Crystal  Symmetry  Case  Method  Remark  Result  observed
CaZrP2  R-3m  -  BLYP  -  bulk modulus B_0 75 GPa  -
SnSiO4  P2  -  SevenNet-0 (machine-learned potential)  -  heat of formation -2.08 eV per atom  -
Co2Si  Fm-3m  -  LDA  -  electronic DOS in a window of about ±0.2 eV centered on the Fermi energy 1.455 states/eV per atom; mean Fermi velocity ⟨v_F⟩ 2.943 10⁵ m/s; degree of spin polarisation around E_F -29.25 %; maximum local spin moment 0.214 μ_B  -
MnRuAs  P-62m  at 1.5 GPa  PBEsol  -  mean atomic volume 14.1 A^3/atom  MnRuAs (P-62m) at ambient pressure: volume 14.76 Å³/atom (diffraction)
SnGeIn4Te8  -  sheet  PBE  -  average nearest-neighbour interatomic distance 2.941 Å; vertical distance between the top and bottom atoms 10.61 Å; a-axis lattice constant 4.323 Å; lattice parameter b 7.446 Å; mean distance between the indium site and the 6 closest atoms 3.057 Å  -
Si4Ge3C  Pm  -  PBEsol  -  heat of formation 0.29 eV per atom  -
ZrWN2  R-3m  -  PBE  -  heat of formation -0.79 eV per atom  -
CdSO3  P2_1/m  -  PBEsol  -  calculated VBM–CBM gap 2.46 eV  -
CrMoCN  R3m  -  revPBE  -  electronic DOS in a window of about ±0.2 eV centered on the Fermi energy 0.390 states/eV per atom; mean Fermi velocity ⟨v_F⟩ 3.449 10⁵ m/s; degree of spin polarisation around E_F -14.20 %; maximum local spin moment 1.473 μ_B  -
HT-LiCoO2  -  -1% biaxial strain in the (11-20) plane  PET-MAD-S 1.6 (machine-learned potential)  -  mean atomic volume 7.9 A^3/atom  unstrained LiCoO2 (R-3m): volume 8.04 Å³/atom (298 K, diffraction)
L12 TiCo3  Pm-3m  -  PBEsol  -  mean atomic volume 10.9 A^3/atom  volume 11.80 Å³/atom (diffraction)
wurtzite ZnSe  P63mc  +3% biaxial strain in the (0001) plane  Stillinger-Weber (force field)  -  minimum optical phonon frequency ω_min at the Γ point (imaginary modes negative) 71.55 cm-1  -
cubic SrF2  -  -2.25% biaxial strain in the (001) plane  LDA  -  strain energy per atom 7.353 meV per atom; mean in-plane stress σ_∥ (positive = tensile) -3.526 GPa  -
Eu2HfZrO6  Fm-3m  -  PBE+U  -  maximum local spin moment 6.740 μ_B  -
Lu4Ag2LiCuS8  Cm  -  PBEsol  -  mean atomic volume 20.4 A^3/atom  -
YAlO3  I4/mcm  -  PBEsol  doubtful  hole conductivity effective mass (directional harmonic mean) 0.968 m₀  -